HSEsol predicts that PdH (Fm-3m) has an average volume per atom of 8.3 A^3/atom. As measured, PdH (Fm-3m) has a volume of 8.12 Å³/atom (diffraction).
HSE06+D3 predicts that beta-uranium trioxide (remark: it relaxed far from the starting structure) has an average volume per atom of 14.2 A^3/atom. Measurements on UO3 (Pm-3m) find a volume of 18.06 Å³/atom (diffraction).
DFT-HSE06 gives GdIn3 (Pm-3m) an average volume per atom of 25.1 A^3/atom.
optB86b-vdW gives carlinite (thallium(I) sulfide) an average volume per atom of 29.5 A^3/atom. Experimentally, it has a volume of 28.71 Å³/atom (diffraction).
DFT-r2SCAN gives hexagonal chromium disilicide an average volume per atom of 11.6 A^3/atom. Experiment gives it a volume of 12.02 Å³/atom (diffraction).
optB86b-vdW predicts that zirconium nickel tin half-Heusler has an average volume per atom of 19.0 A^3/atom. Experiment gives it a volume of 18.91 Å³/atom (diffraction).
revPBE+D3 gives benitoite (BaTiSi$_{3}$O$_{9}$) an average volume per atom of 13.6 A^3/atom. In experiments on it, the volume is 13.31 Å³/atom (diffraction).
HSE06+D3 predicts that natisite-type Li$_{2}$TiGeO$_{5}$ has an average volume per atom of 10.4 A^3/atom.
DFT-PBEsol predicts that potassium triborate (P2$_{1}$/c) has an average volume per atom of 12.2 A^3/atom.
RPBE gives orthoferrite TmFeO$_{3}$ an average volume per atom of 11.5 A^3/atom. In experiments on it, the volume is 11.10 Å³/atom (diffraction).
r²SCAN+rVV10 predicts that rock-salt EuSe (Fm-3m) has an average volume per atom of 28.1 A^3/atom. In the lab, it shows a volume of 29.66 Å³/atom (diffraction).
optB88-vdW gives Ni3TeO6 (R3) an average volume per atom of 10.6 A^3/atom. When it is measured, the volume is 10.37 Å³/atom (292 K, diffraction).
AFQMC predicts that wurtzite InN (P63mc) (on the r2SCAN structure) (remark: in a supercell of 12 atoms, carried to the infinite crystal by the RPA) has an average volume per atom of 15.5 A^3/atom. As measured, it has a volume of 15.39 Å³/atom (diffraction).
PBE+D3 predicts that Cs$_{2}$Hg$_{3}$S$_{4}$ (Ibam) has an average volume per atom of 29.4 A^3/atom. In experiments on it, the volume is 29.19 Å³/atom (293 K, diffraction).
DFT-HSE06 gives AlB2-type terbium diboride an average volume per atom of 12.2 A^3/atom. When TbB2 (P6/mmm) is measured, the volume is 12.20 Å³/atom (diffraction).
revPBE+D3 gives osmium tetroxide (C2/c) an average volume per atom of 16.9 A^3/atom. Experimentally, OsO4 (C2) has a volume of 16.43 Å³/atom (diffraction).
DFT-PBE gives cadmium telluromolybdate (P$\bar{4}$2$_{1}$m) an average volume per atom of 15.0 A^3/atom. When it is measured, the volume is 14.07 Å³/atom (293 K, diffraction).
DFT-PBEsol predicts that cesium triborate (P2$_{1}$2$_{1}$2$_{1}$) has an average volume per atom of 13.6 A^3/atom. When CsB3O5 (P212121) is measured, the volume is 13.49 Å³/atom (diffraction).
B3LYP gives zinc silicate-I an average volume per atom of 12.8 A^3/atom. Experimentally, it has a volume of 12.52 Å³/atom (diffraction).
vdW-DF3-opt2 gives Ag$_{2}$GeS$_{3}$ (Cmc2$_{1}$) an average volume per atom of 22.2 A^3/atom. When Ag2GeS3 (Cmc21) is measured, the volume is 22.06 Å³/atom (diffraction).
r²SCAN0 predicts that Ni3(BO3)2 (Pnnm) has an average volume per atom of 9.0 A^3/atom. When it is measured, the volume is 9.07 Å³/atom (diffraction).
vdW-DF2 predicts that rock-salt cadmium oxide has an average volume per atom of 14.4 A^3/atom. In experiments on it, the volume is 12.94 Å³/atom (diffraction).
DFT-HSE06 gives niobium pentaiodide (P$\bar{1}$) an average volume per atom of 45.8 A^3/atom. Experiment gives NbI5 (P-1) a volume of 37.95 Å³/atom (diffraction).
rev-vdW-DF2 gives L12 TaRh$_{3}$ an average volume per atom of 14.5 A^3/atom. As measured, it has a volume of 14.38 Å³/atom (diffraction).